DFT results

At the DFT-PBEsol level, MgLiCuSnS4 in I-4 shows a hole effective mass (harmonic mean over directions) of 0.638 m0, a polycrystalline shear modulus in the Voigt-Reuss-Hill approximation of 20.46 GPa, an E_Hill of 54.48 GPa, an ω_max(Γ) of the simulation cell of 389.0 cm⁻¹, a ΔE_mix vs. I-42m MgCu₂SnS₄ and I-42m MgLi₂SnS₄ of 1.420 meV/atom and a polycrystalline Poisson's ratio ν (Hill average) of 0.331.
According to PET-OMAD-S (machine-learned potential), BeZnTe₂ in P-4m2 has an atomic volume of 25.0 A^3/atom.
According to DFT-PBEsol, TiSi₃C₄ in P-4m2 has an atomic volume of 11.0 A^3/atom.
At the PET-OMat-S (machine-learned potential) level, NbCu₂ in I4/mmm shows a bulk modulus K of 150 GPa.
According to DFT-PBEsol, AuCd-type NbPt has an atomic volume of 15.9 A^3/atom.
According to DFT-r2SCAN, IGZO in R3m (biaxial ε_∥ = -3%, (11-20) plane) has an ε_zz (z normal to the (11-20) plane) of 3.472 %.
At the DFT-PBEsol level, strontium nitride bromide in R3m shows a n_avg (long-wavelength limit, mean over directions) of 2.275.
According to DFT (LDA), In2Al2N3P in Pmm2 has a N(E) within ~0.2 eV of E_F of 0.079 states/eV per atom.
According to PBEsol+DMFT, LaZrCo₂Ge₂ in P-3m1 has a computed band gap of 0.00 eV.
According to PBEsol+SOC, OsPdAs in F-43m has an atomic volume of 15.7 A^3/atom.
According to DFT-PBEsol, MgCd₅S₆ in Cm (ε_biax = -3.6% in the (010) plane, all other strains zero) has a static ε_r of 8.4.
According to DFT-HSE06, SrMg2Au in Cmcm has a ΔH_f of -0.47 eV atom⁻¹.
According to DFT-PBEsol, Sr₂CdO₃ in I4/mmm has a lattice parameter along the a axis of 3.556 angstrom, a c of 14.73 angstrom, a volumetric mass density of 5.987 g/cm³, a mean NN distance of 2.362 angstrom, a min. Cd–1NN distance of 2.359 angstrom and a largest Cd–ligand distance in the first coordination shell of 2.514 angstrom.
At the DFT-PBEsol level, GdPb₃ in R-3m shows a N(E) within ~0.4 eV of E_F of 1.235 states/eV per atom, a spin polarization ratio near the Fermi energy of -54.96 % and a max. atomic spin moment m_s of 6.892 Bohr magnetons.
At the PET-MAD-S 1.6 (machine-learned potential) level, HgSnF₆ in R-3 shows an atomic volume of 15.2 A^3/atom.
According to DFT-r2SCAN, MgZn2S2Te in P3m1 has a hole effective mass (harmonic mean over directions) of 0.316 m0.
At the HSE03 level, TaPtAl in I4mm shows an atomic volume of 15.5 A^3/atom.
According to DFT-HSE06, P₃O₄Br in P4/mmm has a computed smallest direct gap of 1.115 eV and a 50th-percentile optical transition energy of 5.327 eV.
According to optB88-vdW, VPt in P4/mmm has an atomic volume of 14.4 A^3/atom. As measured, it has a volume of 14.08 Å³/atom (diffraction).
At the M08-SO level, Ag₂ZrCl₆ in R-3 (ε_biax = +2% in the (0001) plane, all other strains zero) shows a computed band gap of 6.97 eV.
According to DFT-r2SCAN, SnGe₂SiO₈ in Immm has a speed of sound (shear waves, polycrystal) of 4.665 km/s and a θ_D from the mean sound velocity of 725.5 K.
According to HISS, CsScS₂ in P6₃/mmc has a computed smallest direct gap of 4.080 eV.
At the DFT-r2SCAN level, Al₄P₂AsSb in Pmm2 shows a lattice parameter along the a axis of 4.026 angstrom, a cell parameter along the b axis of 8.063 angstrom, a c of 5.691 angstrom, a volumetric mass density of 3.295 g/cm³, a mean NN distance of 2.436 angstrom and a min. As–1NN distance of 2.437 angstrom.
According to DFT-r2SCAN, orthorhombic barium indate has a ΔH_f of -2.32 eV atom⁻¹.
At the DFT-PBEsol level, Mg₃Cd₂Se₅ in R-3m shows a ΔH_f of -0.93 eV atom⁻¹.
At the DFT-PBEsol level, CrGaNb₂O₈ in C2/m shows a bulk modulus K of 88 GPa.
According to DFT-r2SCAN, CdLa₃O in Pm-3m (-1% uniaxial strain parallel to [110]) has a volumetric mass density of 6.923 g/cm³, a mean NN distance of 2.741 angstrom, a min. La–1NN distance of 2.533 angstrom, a largest La–ligand distance in the first coordination shell of 2.548 angstrom and an average transverse strain of 0.264 %.
At the DFT-HSE06 level, Hf₂Nb₂CN₂ in Imm2 shows a lowest optical-branch frequency at the BZ center (negative for an imaginary mode) of 129.9 cm⁻¹.
At the PBEsol+D3(BJ) level, gallium(II) sulfide in R-3m (remark: without LO-TO splitting) shows a highest-frequency Γ mode without LO–TO splitting of 378 cm⁻¹. As measured, GaS (3R rhombohedral R-3m) has a highest zone-centre phonon of 362 cm⁻¹ (film, Raman).
At the DFT-HSE06 level, NaMg₂AlS₄ in I-42m (ε_biax = +2.4% in the (100) plane, all other strains zero) shows a computed band gap of 4.19 eV.
At the DFT-PBEsol level, ZrGaCd₂ in I4/mmm shows a N(E) within ~0.2 eV of E_F of 0.760 states/eV per atom, an average Fermi velocity of 4.491 10⁵ m/s, a polycrystalline shear modulus in the Voigt-Reuss-Hill approximation of 25.13 GPa, an E_Hill of 68.98 GPa, an elastic stiffness c11 of 119.4 GPa and an elastic stiffness c12 of 111.1 GPa.
At the DFT-r2SCAN level, Hg₂Zn₃Se₄Te in R3m (biaxial ε_∥ = -0.5%, (0001) plane) shows an ε_zz (z normal to the (0001) plane) of 0.366 %.